compound	space group	system	functional	remark	result	expt.
NiCu2Sn	Pmmn	-	PET-OMat-S (machine-learned potential)	-	V/N 14 Å³/atom	NiCu2Sn (Fm-3m): volume = 13.26 Å³/atom (diffraction)
monoclinic AlGaN5Sc3	Cm	-	GGA-PBEsol	-	electron band mass 0.36 m_0	-
tetragonal ordered Sn0.5Ge0.5O2	P-421m	-	r²SCAN	-	directionally averaged hole effective mass (harmonic mean) 1.457 m_0	-
monoclinic ordered CoGe0.5Si0.5	P21	uniaxial strain ε = +2% along [100]	GGA-PBEsol	-	a-axis lattice constant 4.564 Å; cell parameter along the b axis 4.450 Å; lattice parameter c 4.460 Å; density 8.015 g/cm^3; mean nearest-neighbour (NN) spacing 2.319 Å; smallest first-neighbour distance of cobalt 2.298 Å	-
monoclinic LuO7Si2Y	C2/m	-	MACE-MPA-0 (machine-learned potential)	-	S-wave velocity of the polycrystalline material 3.568 km/s; Θ_D (elastic) 504.1 K	-
BiTeI	-	sheet, +2% biaxial strain in its plane	GGA-PBEsol	-	mean nearest-neighbour (NN) spacing 3.110 Å; thickness excluding van der Waals radii 3.674 Å; smallest first-neighbour distance of tellurium 3.043 Å; longest Te bond length in the first coordination shell 3.043 Å	-
W2SSe3	-	sheet	rSCAN	-	calculated minimum direct band gap 1.818 eV	-
TlGaTe2	-	sheet, +0.75% uniaxial strain in its plane, at right angles to a shortest lattice vector	GGA-PBE	doubtful	conduction band minimum below the vacuum level 4.0 eV	-
tetragonal AgAuCl6CsK	P42/mmc	-	GGA-PBE	-	near-Fermi-level density of states (DOS, window half-width ≈ 0.4 eV) 0.210 states/eV per atom	-
SeTeZr	-	nanosheet, biaxial strain ε_∥ = +2%	GGA-PBEsol	-	near-Fermi-level density of states (DOS, window half-width ≈ 0.2 eV) 0.145 states/eV per atom	-
monoclinic CdGe2O4Sn	Cm	-	rev-vdW-DF2	-	V/N 15 Å³/atom	-
tetragonal BaO6SnSrZr	P4/mmm	-	GGA-PBE	-	formation enthalpy -2.9 eV/atom	-
orthorhombic As6B5Sc	Amm2	-	rev-vdW-DF2	-	density 4.717 g/cm^3; mean nearest-neighbour (NN) spacing 2.045 Å; a-axis lattice constant 5.114 Å; cell parameter along the b axis 3.421 Å; lattice parameter c 22.07 Å; average of the 3 shortest interatomic distances from the Sc site 2.628 Å	-
cubic aluminium trifluoride (AlF3)	Pm-3m	uniaxial strain ε = +3% along [001]	GGA-PBE	-	lowest optical phonon frequency at Γ (imaginary shown as negative) 207.4 1/cm; direction-averaged optical dielectric constant 1.895; mean long-wavelength refractive index 1.377; optical anisotropy Δn (n_e − n_o) 0.007	unstrained AlF3 (R-3c): refractive index = 1.376
tetragonal FeNi6Pt	P4/mmm	-	rSCAN	-	near-Fermi-level density of states (DOS, window half-width ≈ 0.2 eV) 1.010 states/eV per atom; degree of spin polarisation around E_F -67.90 %; maximum site-projected spin moment 3.088 μB	-
anti-CdCl2-type dicesium oxide	-	biaxially strained by -1.5% in the (0001) plane	GGA-PBEsol	-	lowest optical phonon frequency at Γ (imaginary shown as negative) 50.81 1/cm	-